crystal & space group & functional & result & expt. \\
\hline
Ir$_7$Sn & Fm$\bar{3}$m & r2SCAN & calculated density 20.57 g/cm^3; average nearest-neighbor distance ⟨d$_{NN}$⟩ 2.754 Å; cell length a 7.790 Å; average nearest-neighbor distance at the 12-coordinate Sn site 2.754 Å & - \\
La5Cu4Al & P4/mmm & r2SCAN & calculated density 6.501 g/cm^3; average nearest-neighbor distance ⟨d$_{NN}$⟩ 3.169 Å; cell length a 3.663 Å; length of lattice vector c 18.58 Å; average distance from the La site to the atoms in its nearest-neighbour shell 3.282 Å & - \\
MgMnAu$_4$Zn$_2$ & P4/mmm & r2SCAN & calculated density 12.75 g/cm^3; average nearest-neighbor distance ⟨d$_{NN}$⟩ 2.759 Å; cell length a 4.501 Å; length of lattice vector c 6.418 Å; average nearest-neighbor distance at the 8-coordinate Mg site 2.773 Å & - \\
HfV2C2 & C2 & r2SCAN & calculated density 8.417 g/cm^3; average nearest-neighbor distance ⟨d$_{NN}$⟩ 2.063 Å; cell length a 5.161 Å; b-axis lattice constant 9.364 Å; length of lattice vector c 5.210 Å; β (conventional cell) 107.5 degrees & - \\
Y$_2$PN$_2$ & I4/mmm & PBEsol & calculated density 4.767 g/cm^3; average nearest-neighbor distance ⟨d$_{NN}$⟩ 2.439 Å; cell length a 3.541 Å; length of lattice vector c 13.16 Å; average nearest-neighbor distance at the 4-coordinate Y site 2.267 Å & - \\
InTlH$_6$ & Fm$\bar{3}$m & r2SCAN & calculated density 4.662 g/cm^3; average nearest-neighbor distance ⟨d$_{NN}$⟩ 1.915 Å; cell length a 7.738 Å; average nearest-neighbor distance at the 2-coordinate H site 1.935 Å & - \\
CaCu$_2$In$_2$S$_5$ & P1 & r2SCAN & calculated density 4.033 g/cm^3; average nearest-neighbor distance ⟨d$_{NN}$⟩ 2.392 Å; cell length a 6.787 Å; b-axis lattice constant 6.801 Å; length of lattice vector c 10.88 Å; average nearest-neighbor distance at the 4-coordinate Ca site 2.715 Å & - \\
HfZrSnSe$_6$ & P3m1 & r2SCAN & calculated density 6.335 g/cm^3; average nearest-neighbor distance ⟨d$_{NN}$⟩ 2.766 Å; cell length a 4.650 Å; length of lattice vector c 12.07 Å; average distance from the Se site to the atoms in its nearest-neighbour shell 3.129 Å & - \\
Heusler Co$_2$MnGa & - & r2SCAN & calculated density 8.791 g/cm^3; average nearest-neighbor distance ⟨d$_{NN}$⟩ 2.459 Å; cell length a 5.680 Å; minimum pair distance r$_{min}$ around Co sites 2.459 Å & a = 5.77 Å (L21, 298 K) \\
Pt$_3$PbSb$_2$ & Cmcm & r2SCAN & calculated density 13.45 g/cm^3; average nearest-neighbor distance ⟨d$_{NN}$⟩ 2.764 Å; cell length a 12.66 Å; b-axis lattice constant 7.314 Å; length of lattice vector c 5.525 Å; average nearest-neighbor distance at the 6-coordinate Pb site 2.878 Å & - \\
Sc$_6$Ni$_2$Ga$_3$Sn & I4mm & r2SCAN & calculated density 5.394 g/cm^3; average nearest-neighbor distance ⟨d$_{NN}$⟩ 2.819 Å; cell length a 4.502 Å; length of lattice vector c 21.72 Å; average nearest-neighbor distance at the 8-coordinate Ni site 2.729 Å & - \\
Cd3Mg2S3Te2 & I-4m2 & PBEsol & calculated density 4.437 g/cm^3; average nearest-neighbor distance ⟨d$_{NN}$⟩ 2.572 Å; cell length a 4.301 Å; length of lattice vector c 29.83 Å; average nearest-neighbor distance at the 4-coordinate Mg site 2.618 Å & - \\
ScNbMn$_4$ & P4/mmm & PBEsol & calculated density 7.499 g/cm^3; average nearest-neighbor distance ⟨d$_{NN}$⟩ 2.423 Å; cell length a 2.756 Å; length of lattice vector c 10.43 Å; average nearest-neighbor distance at the 14-coordinate Nb site 2.827 Å & - \\
V$_2$PdAuS$_4$ & P$\bar{3}$1m & r2SCAN & calculated density 6.776 g/cm^3; average nearest-neighbor distance ⟨d$_{NN}$⟩ 2.314 Å; cell length a 5.486 Å; length of lattice vector c 15.05 Å & - \\
Gd2CoAl4Si2 & I4/mmm & PBEsol & calculated density 5.582 g/cm^3; average nearest-neighbor distance ⟨d$_{NN}$⟩ 2.592 Å; cell length a 4.069 Å; length of lattice vector c 19.32 Å; average nearest-neighbor distance at the 9-coordinate Si site 2.838 Å & a = 4.11, c = 19.415 Å (295 K, powder X-ray diffraction) \\
ordered ZrNBr$_{0.25}$Cl$_{0.25}$I$_{0.5}$ & C2 & HSE06+D3 & calculated density 4.660 g/cm^3; average nearest-neighbor distance ⟨d$_{NN}$⟩ 2.364 Å & - \\